First-principles data

According to r2SCAN+rVV10, trigonal Mn3S4Se2 (P3m1) has a hydrostatic bulk modulus of 20.2 GPa and a universal anisotropy index of 6.5.

According to DFT-r2SCAN, cubic CoGaMnV (P-43m) has a hydrostatic bulk modulus of 84.1 GPa.

At the r2SCAN+rVV10 level, monoclinic AuS2Sb2 (P21/m) shows a hydrostatic bulk modulus of 9.8 GPa and a universal anisotropy index of 19.

At the r2SCAN+rVV10 level, rhombohedral BaSb2Sn4 (R-3m) shows a hydrostatic bulk modulus of 30.6 GPa and a universal anisotropy index of 4.7.

At the DFT-r2SCAN level, CsCl-type CoTi shows a hydrostatic bulk modulus of 160 GPa. When it is measured, the bulk modulus is 154 GPa.

According to DFT-r2SCAN, Sc5Si3 (I4/mcm) has a hydrostatic bulk modulus of 81.4 GPa.